According to GGA-PBEsol, a (10-11)-oriented surface of Ni2 Pt1 (P-3m1, no. 164) (4.3 Å film) has a magnetic moment of 0.59 μB per atom.

According to GGA-PBE, ordered Sc<sub>0.25</sub>In<sub>0.25</sub>Al<sub>0.5</sub>N (Pm, no. 6) has a formation energy of -1.00 eV per atom.

At the WC level, a (11-20)-oriented surface of C1 Si3 (R3m, no. 160) (5.0 Å film) shows a density of states within about 0.2 eV of the Fermi level of 0.362 states/eV per atom.

At the Stillinger-Weber (force field) level, ordered ZnTe<sub>0.5</sub>Se<sub>0.5</sub> (P-4m2, no. 115) shows a volume of 25.6 Å³ per atom.

At the GGA-PBE level, Co1 Mg1 O6 Ti2 (R3, no. 146) (remark: doubtful) shows a calculated band gap of 0.44 eV.

At the GGA-PBE level, a V<sub>N</sub>[0] center (next to 1 Al and 3 Ga) in ordered Ga<sub>0.5</sub>Al<sub>0.5</sub>N (P3m1, no. 156) (36-atom cell) shows a mean outward shift of the defect site's first shell of neighbours of -0.062 Å and a largest shift of a host atom of 0.103 Å.

At the GGA-PBEsol level, a (10-10)-oriented surface of Ta1 W2 (P-3m1, no. 164) (7.9 Å film) (remark: doubtful: it includes the strain energy of another functional's geometry) shows a surface energy of 3.69 J/m².

At the GGA-PBEsol level, a (110)-oriented surface of ordered Mg<sub>0.5</sub>Zn<sub>0.5</sub>O (P4/mmm, no. 123) (10.6 Å film) shows an electron affinity of 3.30 eV.

According to HSE06@PBE, Ba1 In1 O6 Sr1 Ta1 (I4/mmm, no. 139) has a calculated band gap of 2.53 eV.

In experiments on SnP (I4mm), a = 3.831, c = 5.963 Å and the density is 5.68 g/cm³ (GeP type, tetragonal, high-pressure phase quenched to ambient, powder X-ray diffraction). At the GGA-PBEsol level, tin monophosphide (I4mm, no. 107) shows a lattice constant a of 3.819 Å, a lattice constant c of 5.914 Å, a density of 5.764 g/cm³, a mean distance to the nearest neighbour of 2.612 Å and a shortest distance between two atoms of 2.612 Å.

At the r²SCAN+rVV10 level, a (010)-oriented surface of I1 Li1 O1 Pb1 (C2/m, no. 12) (4.1 Å film) shows an ionization energy of 5.51 eV.

At the HSE level, a (0001)-oriented surface of 4H-germanium (P6<sub>3</sub>/mmc, no. 194) (13.3 Å film, hydrogen-capped) shows an ionization energy of 4.70 eV.

According to rigid-ion Morse (force field), a (100)-oriented surface of magnesium metasilicate (C2/m, no. 12) (15.6 Å film) has a surface energy of 1.23 J/m².

According to GGA-PBEsol, a (001)-oriented surface of Mg2 Si2 Zn1 (P2/c, no. 13) (6.7 Å film) has a surface energy of 0.88 J/m².

At the rev-vdW-DF2 level, NiPO3 (C2/m) (remark: not the ground state) shows a hole mass (harmonic mean over directions) of 3.077 m_e and a largest spin moment on one atom of 1.547 μB.

According to PET-OMAD-S+D3(BJ) (machine-learned potential), Br6 Sn1 Zn1 (R3, no. 146) has a volume of 26.9 Å³ per atom.

At the PET-OMAD-S (machine-learned potential) level, a (001)-oriented surface of stannous fluoride (P4<sub>1</sub>2<sub>1</sub>2, no. 92) (19.3 Å film) shows a surface energy of 0.24 J/m².

At the DFT-LDA level, a (100) film of HfTiSi2 (about 7 Å thick (on the ordered crystal's own axes)) shows a work function of 4.05 eV.

According to GGA-PBEsol, a (11-20)-oriented surface of Al3 Ni1 Pt1 (P3m1, no. 156) (4.1 Å film) has a work function of 4.58 eV.

According to LAK, a (110)-oriented surface of sodium carbide (I4<sub>1</sub>/acd, no. 142) (11.9 Å film) has an ionization energy of 5.23 eV.

At the GGA-PBEsol level, a (001)-oriented surface of Ru2 Ti1 (I4<sub>1</sub>/amd, no. 141) (17.6 Å film) shows a surface energy of 2.70 J/m².

At the vdW-DF-cx level, a (110)-oriented surface of Ag1 P1 S3 (C2/m, no. 12) (5.7 Å film) shows an electron affinity of 3.96 eV.

At the DFT-LDA level, an atomically thin sheet of Br2 Co1 Cr1 S2 (Pmm2, no. 25) (1 layer) shows a magnetic moment of 0.49 μB per atom.

At the r²SCAN+D3(BJ) level, ordered In<sub>0.5</sub>Ga<sub>0.5</sub>S<sub>0.5</sub>Se<sub>0.5</sub> (R3m, no. 160) shows a volume of 25.3 Å³ per atom.